Q: What does hybrid DFT (HSE06) give for LiLa₂AgO₂Se₂ in P4̄m2?
A: The volume is 19.5 Å³/atom.

Q: What does MACE-MPA-0 (machine-learned potential) give for FeCu2Co2Pt4 in Cm?
A: The volume is 13.6 Å³/atom.

Task: estimate the DFT (r2SCAN) result for Ag₂HfS₂Te in C2/m.
Answer: volume 25.7 Å³/atom

Task: estimate the DFT (PBEsol) result for Zr₄Ga₂BC in P2/m.
Answer: volume 16.9 Å³/atom

Q: What does DFT (r2SCAN) give for Ca2LaYGa4Si4 in C2/m?
A: The volume is 21.5 Å³/atom.

Task: estimate the SG4 result for La2Zr2BiSb in Fmm2.
Answer: volume 27.6 Å³/atom

Task: estimate the vdW-DF result for Cs₂MgSi in Cmcm.
Answer: volume 44.5 Å³/atom

Task: estimate the r²SCAN+D3(BJ) result for Sc6AlN7 in C2/m.
Answer: volume 10.9 Å³/atom

Task: estimate the PET-MAD-S 1.6+D3(BJ) (machine-learned potential) result for YBr₃ in R3̄.
Answer: volume 34.6 Å³/atom

Task: estimate the PET-MAD-S 1.6 (machine-learned potential) result for PbCd₃SeS₃ in Cm.
Answer: volume 26.9 Å³/atom

Task: estimate the DFT (LDA) result for NpPd₂Si₂ in I4/mmm (remark: not the ground state).
Answer: volume 16.1 Å³/atom

Task: estimate the DFT (r2SCAN) result for Sc2SbAsO8 in P-1.
Answer: volume 11.1 Å³/atom

Q: What does DFT (PBEsol) give for LiAlH₄ in I4₁/a?
A: The volume is 8.5 Å³/atom.
In the lab, LiAlH4 (P21/c) shows a volume of 11.47 Å³/atom (diffraction).

Task: estimate the SevenNet-l3i5 (machine-learned potential) result for Hf₃Cr₂N₅ in I4/mmm.
Answer: volume 10.9 Å³/atom

Q: What does DFT (r2SCAN) give for Au₁₂Zn₃Cu in Im3̄m?
A: The volume is 16.6 Å³/atom.

Q: What does MACE-MPA-0 (machine-learned potential) give for Ti₄CuPt₃Al₈ in I4/mmm?
A: The volume is 15.1 Å³/atom.

Task: estimate the r²SCAN+D3(BJ)-ATM result for AgInTe₂ in Pna2₁.
Answer: volume 33.6 Å³/atom
Experiment gives AgInTe2 (I-42d) a volume of 33.02 Å³/atom (diffraction).

Q: What does DFT (r2SCAN) give for Ba₈Ga₃FeSe₄ in Cm?
A: The volume is 37.0 Å³/atom.

Task: estimate the DFT (r2SCAN) result for Fe₂RuNi₂Cu in C2 (remark: doubtful).
Answer: volume 11.8 Å³/atom

Q: What does PET-OMat-S (machine-learned potential) give for BeCd₂SeTe₂ in Imm2?
A: The volume is 29.2 Å³/atom.

Q: What does PET-OMat-S (machine-learned potential) give for Mn₂Pd₃Ag₄Au₂ in C2/m?
A: The volume is 16.5 Å³/atom.

Task: estimate the DFT (PBEsol) result for AgZn₄ in I4/mmm.
Answer: volume 14.5 Å³/atom

Task: estimate the MACE-MPA-0 (machine-learned potential) result for MnPdNi₃ in C2.
Answer: volume 12.4 Å³/atom

Q: What does DFT (r2SCAN) give for Rb₂Cd₂OSe₂ in C2/m?
A: The volume is 27.2 Å³/atom.